DFT results

AuAgF6 [P312] / HISS+SOC / calculated smallest direct gap 1.823 eV
MgSc2Ga [Fm-3m] / PBEsol / heat of formation -0.37 eV/atom
tetragonal MgY$_{2}$Au [#123] / LDA / D(E) averaged from about 0.2 eV below to about 0.2 eV above E$_{F}$ 0.800 states/eV per atom / average Fermi velocity 3.310 10⁵ m/s
cubic Mg$_{3}$Ca [#221] / PET-OMat-S (machine-learned potential) (remark: without LO-TO splitting) / maximum zone-center phonon frequency (no LO-TO splitting) 218 1/cm
rhombohedral CaPbS$_{2}$ [#166] / WC / atomic volume 24.5 Å^3/atom
monoclinic CuAgB$_{2}$S$_{2}$Se$_{2}$ [#5] / HSE06 / calculated band gap 2.64 eV
monoclinic ordered Ba$_{2}$ZnAs$_{0.5}$P$_{1.5}$ [#8] / HSE06 / average distance from As to its 2 nearest neighbors 2.612 Å / average distance from P to its 2 nearest neighbors 2.509 Å
tetragonal ZnPbBi$_{2}$ [#122], constrained to the ZnSnBi$_{2}$ lattice / r2SCAN+SOC / D(E) averaged from about 0.2 eV below to about 0.2 eV above E$_{F}$ 0.181 states/eV per atom
chalcopyrite ZnGeAs$_{2}$, uniaxially strained by -2% along [100] / evGW0@r2SCAN / calculated smallest direct gap 1.169 eV [observed: unstrained ZnGeAs2 (I-42d): band gap = 1.15 eV]
orthorhombic Hf$_{2}$ZrGa$_{3}$Al$_{6}$ [#69], 4 GPa / r²SCAN / D(E) averaged from about 0.4 eV below to about 0.4 eV above E$_{F}$ 0.282 states/eV per atom
orthorhombic ordered MgS$_{0.6}$Se$_{0.2}$Te$_{0.2}$ [#44], [100]–[010] shear strain: +4.5% / r²SCAN / average nearest-neighbor distance 2.513 Å / distance from tellurium to the closest atom in its first coordination shell 2.736 Å / longest center-to-vertex distance in the Te coordination polyhedron 2.736 Å
cubic YCu$_{4}$In [#216] / PBEsol (remark: without LO-TO splitting) / maximum zone-center phonon frequency (no LO-TO splitting) 270 1/cm
TiPdNiSn [F-43m] / HSE06 (remark: without LO-TO splitting) / maximum zone-center phonon frequency (no LO-TO splitting) 204 1/cm
Zr2Co2Ag [Immm], +0.75% biaxial strain in the (001) plane / AM05 / calculated band gap 0.00 eV
tetragonal RbAgCdTe$_{2}$ [#119] / PBEsol / c$_{13}$ 13.98 GPa / c$_{33}$ 36.01 GPa / c$_{44}$ 4.53 GPa / Hill-averaged Poisson ratio 0.348 / aggregate compressional wave velocity V$_{P}$ 2.409 km/s / polycrystalline shear wave velocity 1.163 km/s
monoclinic AlAsO$_{4}$ [#13] / RPA@r2SCAN / heat of formation -2.27 eV/atom [observed: AlAsO4 (P3121): formation enthalpy = -1431.1 kJ/mol (298.15 K)]
orthorhombic Li$_{2}$H$_{4}$O$_{2}$BrI [#25] / r²SCAN / unit-cell parameter a 4.211 Å / unit-cell parameter b 6.192 Å / c-axis lattice parameter 5.458 Å / ρ$_{calc}$ 2.995 g/cc / average nearest-neighbor distance 1.501 Å / average distance from Li to its 2 nearest neighbors 2.041 Å
monoclinic Li$_{2}$HfO$_{3}$ [#12] / r²SCAN / atomic volume 10.1 Å^3/atom
monoclinic KIBr [#12] / PBEsol / ρ$_{calc}$ 3.023 g/cc / average nearest-neighbor distance 3.027 Å / unit-cell parameter a 9.074 Å / unit-cell parameter b 5.071 Å / c-axis lattice parameter 12.44 Å / β (conventional cell) 109.3 °
trigonal Sn$_{2}$Ge$_{9}$C [#156] / SevenNet-0 (machine-learned potential) (remark: doubtful: it relaxed to a cell whose proportions differ from the given one's by over 8%) / lowest optical-branch frequency at the BZ center (negative for an imaginary mode) 19.59 1/cm
Ag2HgGeS2Se2 [C2] / MS1 (remark: doubtful: the gap is so narrow that the bands may be inverted) / reciprocal of the direction-averaged inverse hole effective mass 0.258 m_e
WC2 [R-3m] / optB88-vdW (remark: doubtful: it includes the strain energy of another functional's geometry) / heat of formation 1.15 eV/atom
rhombohedral SnIn$_{2}$S$_{2}$Te$_{2}$ [#160] / optB88-vdW / atomic volume 28.5 Å^3/atom
MgGe2Zn4O7 [R3m] / r²SCAN / m$_{e}$* 0.83 m_e